How well do first-principles methods describe NaCo2As3O10 (P-1)?

Volume
- expt.: 12.44 Å³/atom (298 K, diffraction)
- calculated, r2SCAN+U: 12.48 Å³/atom